Computed values

Task: estimate the DFT-r2SCAN result for In7 Pd8 Ta1 (I4mm, no. 107) (dopants on nearby sites).
Answer: shortest Ta–Ta distance 3.267 Å

Q: What does DFT-PBEsol give for Al1 Cs1 Te2 (C2/c, no. 15)?
A: The polycrystalline transverse sound velocity is 1.165 km/s and the θ$_D$ from elastic constants is 113.5 K.

Task: estimate the DFT-PBEsol result for neutral V$_{\mathrm{B}}$ (next to 2 N and 2 P) in B5 N4 P1 (Imm2, no. 44) (70 atoms per supercell, pure elements as reference) (remark: doubtful: the cell isn't fully relaxed).
Answer: E$_f$ -0.86 eV

Q: What does r²SCAN+D3(BJ) give for NiSe (R-3m)?
A: The cell volume per atom is 17.6 Å3/atom.
Experiment gives NiSe (P63/mmc) a volume of 15.51 Å³/atom (diffraction).

Q: What does DFT-r2SCAN give for a neutral Na interstitial in K2NaLiTe2 (P-4m2) (24-atom cell)?
A: The theoretical largest gap near E$_F$ is 2.674 eV and the theoretical energy gap between occupied and unoccupied states is 0.000 eV.

Task: estimate the DFT-r2SCAN result for Co substituting for Fe in Rh2O3(II)-type Fe2O3 (Pbcn) (1 in 16).
Answer: substitution energy 0.61 eV

Task: estimate the DFT (LDA) result for neutral V$_{\mathrm{Ni}}$ in Al2 Ca1 Ni3 (P6/mmm, no. 191) (36 atoms per supercell, pure elements as reference) (remark: doubtful: it includes the strain energy of another functional's geometry).
Answer: E$_f$ 1.63 eV

Q: What does DFT-r2SCAN give for C1 In10 N11 Sc2 (P1, no. 1)?
A: The largest single-site spin moment (m$_{max}$) is 0.592 Bohr magnetons.

Q: What does HSE06+BSE give for GaSi2GeC3N (Pm)?
A: The n(589 nm) with excitonic effects is 2.716.

Task: estimate the MACE-MPA-0 (machine-learned potential) result for C1 N2 V1 W2 (P-6m2, no. 187).
Answer: cell volume per atom 9.6 Å3/atom

Q: What does r²SCAN+D3(BJ) give for Cu1 S4 Ta2 (P3m1, no. 156)?
A: The a-axis length is 3.345 Å and the length of lattice vector c is 12.63 Å.

Task: estimate the r²SCAN+D3(BJ) result for a (100) slab of Ag2 Ca1 Zn2 (I4/mmm, no. 139) (film thickness 8.3 Å).
Answer: vacuum work function 3.70 eV

Task: estimate the DFT-r2SCAN result for Zn$_{\mathrm{Ga}}$ in Ag1 Ga2 Nb1 (P4/mmm, no. 123) (1/16 substitution).
Answer: substitution energy 0.09 eV

Q: What does DFT-r2SCAN give for a neutral Fe vacancy in NbFeB4 (P6/mmm) (24-atom cell, from the pure elements)?
A: The E$_f$ is -0.68 eV.

Task: estimate the OFR2 result for Cr1 Hf6 Pb1 Sn1 (P-6, no. 174).
Answer: theoretical energy gap 0.00 eV

Task: estimate the BEEF-vdW result for the (10-10) surface of La2YO3 (P-3m1) (12.1 Å film).
Answer: vacuum work function 3.13 eV